Calculated properties

GFN1-xTB (tight binding) run on Nb1 S8 W3 (Pmm2), +0.5% biaxial strain in the (010) plane finished: density of states within about 0.4 eV of the Fermi level = 0.312 states/eV per atom, energy relative to the unstrained cell = 0.656 meV/atom, mean in-plane stress, positive in tension = 1.022 GPa
r2SCAN run on IrSn4 (Ccce) finished: lattice constant a = 6.346 Å, lattice constant b = 11.66 Å, lattice constant c = 6.282 Å, density = 9.534 g/cm³, mean distance to the nearest neighbour = 2.761 Å, shortest distance from Ir to its first shell of neighbours = 2.761 Å
rVV10 run on Hg1 Pb1 S2 (P-6m2) finished: density = 5.937 g/cm³, mean distance to the nearest neighbour = 2.624 Å, lattice constant a = 4.223 Å, lattice constant c = 17.09 Å, mean distance from the Hg site to its 3 nearest neighbours = 2.485 Å
PBE+D3(BJ) run on Te-I finished: lattice constant a = 4.310 Å, lattice constant c = 5.975 Å, density = 6.614 g/cm³, mean distance to the nearest neighbour = 2.917 Å; vs experiment: a = 4.45, c = 5.9 Å (hexagonal), density = 6.25 g/cm³ (metallic, 293 K)
HSE06@PBE run on Br1 Cl1 K2 (R-3m), +3% uniaxial strain along [11-20], other dimensions held finished: calculated smallest direct gap = 5.527 eV
PET-MAD-S 1.6 (machine-learned potential) run on Ge1 Pb2 Se3 (P3m1), P3m1 order with 33% unlike pairs (remark: doubtful: the cells may differ in a second way, such as a distortion that only some of them made, so their differences needn't come from the stated change) finished: energy relative to the P-3m1 order with 33% unlike pairs = 0.266 meV/atom
PBEsol run on Se3 W1 (P6/mmm) finished: density = 5.494 g/cm³, mean distance to the nearest neighbour = 2.451 Å, lattice constant a = 9.498 Å, lattice constant c = 4.883 Å, mean distance from the Se site to its 2 nearest neighbours = 2.454 Å
PBE+U run on Ni3 O10 Y4 (I4/mmm) finished: volume = 11.3 Å³ per atom
r2SCAN run on Lu3 P4 Zr1 (Pm-3m) finished: formation energy = -1.74 eV per atom
LDA run on Cd1 O4 Zn3 (Cm) (remark: doubtful: the gap is so narrow that the bands may be inverted) finished: electron effective mass = 0.06 electron masses
GW (G₀W₀@LDA) run on HfSnS4 (P-3m1), at 0.5 GPa finished: calculated smallest direct gap = 2.505 eV
Stillinger-Weber (force field) run on Cd2 Te3 Zn1 (I-4m2), -2% biaxial strain in the (001) plane finished: energy relative to the unstrained cell = 5.712 meV/atom, mean in-plane stress, positive in tension = -1.442 GPa
PBEsol run on GaAl5P6 (Cm) finished: volume = 20.4 Å³ per atom
r2SCAN run on Ge1 Mg1 N2 (P3m1), +3% biaxial strain in the (0001) plane, other dimensions held finished: calculated smallest direct gap = 0.240 eV; vs experiment: Ge1 Mg1 N2 (Pna21): band gap = 4.28 eV (film, optical transmittance)
rSCAN run on Al1 C1 W1 Zr1 (P-3m1), P3m1 order with 17% unlike pairs (remark: doubtful: it includes the strain energy of another functional's geometry) finished: energy relative to the P-6m2 order = -1.887 meV/atom
PBEsol run on Hf1 O8 Ti3 (Cmmm), +1.5% biaxial strain in the (100) plane finished: electron effective mass = 1.02 electron masses
LAK run on Sb4 Se3 Te3, two-dimensional crystal, +1.5% biaxial strain in its plane (remark: doubtful) finished: electron affinity = 4.17 eV
r2SCAN run on La1 N1 O2 Ti1 (Pmma) finished: density = 6.279 g/cm³, mean distance to the nearest neighbour = 2.082 Å, lattice constant a = 5.621 Å, lattice constant b = 3.854 Å, lattice constant c = 5.682 Å, mean distance from the Ti site to its 6 nearest neighbours = 1.983 Å
PET-OMat-S (machine-learned potential) run on Ag3 Bi1 Ca3 P2 (P-6) finished: lowest optical phonon at the zone centre (negative if imaginary) = 56.43 cm⁻¹
LDA run on Janus PtSSe (P3m1), +0.8% biaxial strain in the (0001) plane (remark: doubtful) finished: density of states within about 0.2 eV of the Fermi level = 0.157 states/eV per atom
PET-OMat-S (machine-learned potential) run on Co2 Ir1 Ru1 (C2/m) finished: shear modulus (Hill average) = 144.2 GPa, Young's modulus (Hill average) = 351.4 GPa, Poisson's ratio (Hill average) = 0.218, longitudinal speed of sound in a polycrystal = 5.442 km/s, transverse speed of sound in a polycrystal = 3.267 km/s, elastic Debye temperature = 462.0 K
PBEsol run on anhydrite (CaSO4) (Cmcm), +1% biaxial strain in the (100) plane finished: electron effective mass = 0.52 electron masses
PBEsol run on 6H-SiC (P63mc), started as P63mc (form 1) finished: volume = 10.4 Å³ per atom; vs experiment: volume = 10.36 Å³/atom (6-layer polytype, diffraction)
PBEsol run on B4 Mo1 W1 (P-3m1), P-3m1 order with 0% unlike pairs finished: volume = 9.0 Å³ per atom